Calculated properties

Cs4Te3S3 (space group P21) | r2SCAN+rVV10 | volume: 38.2 Å³ per atom
In4Rh3Os (space group Im-3m) | r2SCAN+rVV10 | density: 12.21 g/cm³ | energy above competing phases: 129 meV/atom | cohesive energy: 4.89 eV/atom | states at Fermi level: 0.18 per eV per atom
HgCs2SbCl6 (space group Fm-3m) | G0W0@r2SCAN | narrowing of the bands at the Fermi level by G0W0 from r2SCAN: 1 % | occupied bandwidth by G0W0 from r2SCAN: 0.84 eV | quasiparticle weight Z at the Fermi level by G0W0 from r2SCAN: 0.65
Mo2BaNa2O8(20-1) surface (space group C2/c) | DFT-r2SCAN | ionization potential: 7.52 eV
AlTiB4 (space group P6/mmm) | DFT-r2SCAN | density: 3.86 g/cm³ | energy above competing phases: 38 meV/atom | cohesive energy: 6.04 eV/atom | states at Fermi level: 0.18 per eV per atom
Pb12Bi2Se15 (space group R-3m) | r2SCAN+rVV10 | formation energy: -0.63 eV per atom
Al2ReMo2VNb2 (space group C2) | DFT-r2SCAN | largest atomic moment: 0.40 μB | magnetisation: 0.03 T | size of the spin polarisation at Fermi level: 35 % | lead of parallel spins over the best other order: 7 meV per magnetic atom
Tc2WV (space group Fm-3m) | DFT-r2SCAN | largest atomic moment: 0.34 μB | magnetisation: 0.06 T | size of the spin polarisation at Fermi level: 27 %
RaHfO3 (space group Pm-3m) | r2SCAN, of the electrons alone, at long wavelengths | birefringence: 0.000 | refractive index: 2.098
ZnAg2GeTe4 (space group P3m1) | HSE06+D3 | volume: 25.9 Å³ per atom
c-Zr3N4 (space group I-43d) | DFT-r2SCAN | net magnetic moment: 0.00 μB per atom
MnTe2O5(011) surface (space group Pbcn) | r2SCAN+U (remark: perhaps lowered by a distortion) | surface energy: 0.49 J/m²
CaTiAu2Sn2 (space group I-42d), (100) surface | DFT-r2SCAN | surface energy: 1.14 J/m²
Cu3Nb5Hf3 (space group I4mm) | DFT-r2SCAN | computed band gap: 0.00 eV
Ti2Cu3NaO6 (space group C2/m) | r2SCAN+U | shear modulus: 48 GPa | Young's modulus: 128 GPa
AlSb (space group Pa-3) | r2SCAN+rVV10 | volume: 26.7 Å³ per atom [lab value: AlSb (F-43m): volume 28.86 Å³/atom (diffraction)]